{"formula": "monoclinic potassium praseodymium palladium oxide KPrPdO₃", "sg": "#12", "xc": "r²SCAN", "remark": "4f levels left out", "E_hull [meV atom⁻¹]": 0.0, "crystallographic density Dx [g/cm^3]": 5.85}
{"formula": "tetragonal indium aluminum phosphide In₂AlP₃", "sg": "#119", "case": "electron transport", "xc": "r²SCAN + SOC", "(S²σ/τ)_max at T = 300 K subject to abs(S) ≥ 100 μV/K [×10¹⁰ W/(m K² s)]": 8.8, "(S²σ/τ)_max at T = 600 K subject to abs(S) ≥ 100 μV/K [×10¹⁰ W/(m K² s)]": 39}
{"formula": "tetragonal Bi2 Cu2 O2 Se1 Te1", "sg": "#99", "case": "electron transport", "xc": "r²SCAN + SOC", "remark": "The undoped crystal's own electrons and holes change the coefficient by 10 μV/K or more up to 10¹⁹ per cm³ at 300 K, up to 10²⁰ at 600 K and up to 10²⁰ at 900 K, and the second set's often at heavier doping and lower temperature too. Those values, of which some even have their sign reversed, hang on the gap, and on giving electrons and holes the same relaxation time. r2SCAN usually makes a gap too narrow. HSE06 gives these bands a gap of 0.25 eV", "(S²σ/τ)_max at T = 300 K [×10¹⁰ W/(m K² s)]": 8.5, "(S²σ/τ)_max at T = 600 K [×10¹⁰ W/(m K² s)]": 29, "(S²σ/τ)_max at T = 900 K [×10¹⁰ W/(m K² s)]": 51}
{"formula": "trigonal barium strontium silver phosphide BaSrAg₂P₂", "sg": "#164", "xc": "r²SCAN+rVV10", "mean Ba on-site force constant [N/m]": 70, "mean Sr on-site force constant [N/m]": 71, "mean Ag on-site force constant [N/m]": 72, "mean P on-site force constant [N/m]": 93}
{"formula": "hexagonal zirconium tin nitride Zr₅Sn₃N", "sg": "#193", "xc": "PBEsol + SOC", "TCR at 300 K [% per K]": 0.37, "ρ(77 K) [μΩ-cm]": 11, "resistivity of a 8 nm nanowire along the most favorable of the three axes at 300 K [μΩ-cm]": 56, "current-weighted average electron MFP ⟨ℓ⟩ at 300 K [nm]": 4.1, "Drude relaxation time at 300 K [fs]": 12, "κel at 300 K from the Wiedemann–Franz relation [W/(m K)]": 11}
{"formula": "triclinic lanthanum rhenium oxide La₃Re₂O₉", "sg": "#2", "xc": "r²SCAN", "volume [Å^3/atom]": 13.9, "lab value": "volume 13.81 Å³/atom (diffraction)"}
{"formula": "HgZnSe2", "sg": "I-42d", "xc": "r²SCAN+rVV10", "vib. free energy (50 K) [meV atom⁻¹]": 22, "vib. free energy (100 K) [meV atom⁻¹]": 14, "vib. free energy (200 K) [meV atom⁻¹]": -14, "vib. free energy (298 K) [meV atom⁻¹]": -53, "vib. free energy (600 K) [meV atom⁻¹]": -218, "vib. free energy (1000 K) [meV atom⁻¹]": -496}
{"formula": "tetragonal Ag2 B1 In1 Se4", "sg": "#82", "xc": "r²SCAN", "mean Ag on-site force constant [N/m]": 45, "mean In on-site force constant [N/m]": 133, "mean B on-site force constant [N/m]": 172, "mean Se on-site force constant [N/m]": 144}